First-principles data

When YCrO4F (P21/c) is calculated with r²SCAN, the rigidity modulus is 39 GPa and the elastic modulus (E) is 101 GPa. When MoFeSi (Pnma) is calculated with r²SCAN, the rigidity modulus is 101 GPa and the elastic modulus (E) is 260 GPa. When potassium thioantimonite (P213) is calculated with G0W0@r²SCAN, the calculated G₀W₀ gap is 4.52 eV. As measured, BaBi2O6 (P-31m) has a band gap of 1.93 eV (PbSb2O6 type). When BaBi2O6 (P-31m) is calculated with HSE06, the calculated minimum direct band gap is 2.89 eV. We ran r²SCAN+U on CoAs2O6 (P-31m) and found that its ρ is 5.66 g/cm3 and its ΔE vs. competing phases is -59 meV/atom. We ran r²SCAN+rVV10 on Zr3GeO8 (I-42m) and found that its formation energy from the elements is -3.34 eV/atom. We ran r²SCAN, without spin-orbit coupling, over all directions on CaZn4O5 (P3m1) and found that its me* is 0.36 m_0. We ran r²SCAN on MgInAlTe4(100) (I-4) and found that its valence band maximum below the vacuum level is 5.63 eV. When Cu2ZnSiSe4 (Pmn21) is measured, the band gap is 2.35 eV (roughly, a direct gap, at room temperature, by electrolyte electroreflectance, on a single crystal). We ran HSEsol on wurtzite-stannite copper zinc silicon selenide and found that its calculated bandgap energy is 1.71 eV. When Sr2CaP4 (Fdd2) is calculated with r²SCAN, the formation energy from the elements is -1.14 eV/atom. When perovskite NdVO3 is calculated with r²SCAN, the formation energy from the elements is -3.24 eV/atom. When Li2CoAlO4 (C2/m) is calculated with r²SCAN+rVV10, the formation energy from the elements is -2.41 eV/atom. When YZnAsO (P4/nmm) is calculated with derived from a search for surface states (r²SCAN), the semilocal Eg(surface)/Eg(bulk) is 77 %. When Na2GeTeO6 (P-31c) is calculated with r²SCAN, the ρ is 4.75 g/cm3, the ΔE vs. competing phases is -47 meV/atom and the cohesive energy per atom is 4.22 eV/atom. When ThCo2Ni3(010) (Cmmm) is calculated with r²SCAN, the Ead of N using r²SCAN is -1.63 eV. We ran r²SCAN on SrV4O10 (P-1) and found that its volume per atom is 12.8 Å^3/atom. We ran r²SCAN on a neutral lattice vacancy in rhombohedral bismuth and found that its total magnetic moment difference (cell with one vacancy minus perfect cell) is 0.00 Bohr magnetons. We ran the study of a defect (r²SCAN+rVV10, against HSE06's band edges) on Sn-site In in CdSnSbP (Cc) and found that its defect formation enthalpy at mid-gap EF under the growth conditions most favourable to the defect is 0.35 eV. We ran LDA on dilute-limit As incorporation in hexagonal niobium disilicide and found that its As solution enthalpy is -0.23 eV, its enthalpy of dissolution per As atom at saturation is 0.46 eV and its As-induced volume change per dopant atom is 1.9 Å^3. We ran r²SCANh on dimagnesium carbide (Fm-3m) and found that its calculated bandgap energy is 1.58 eV. We ran r²SCAN+U on ScV2O6 (Pc) and found that its magnetization M is 0.11 μB/atom. We ran r²SCAN on Ba2InO4 (I4/mmm) and found that its magnetization M is 0.14 μB/atom. We ran r²SCAN+U on the (100) surface of NdMnO3 (Pnma) and found that its energy of adsorption Ead of H bound to an anion is -0.80 eV. Experiment gives Re3B (Cmcm) a density of 19.4 g/cm³. When Re3B (C2/m) (spin-unpolarized) is calculated with r²SCAN, the ρ is 19.18 g/cm3, the cohesive energy per atom is 7.31 eV/atom and the density of states at the Fermi energy is 0.507 per eV per atom.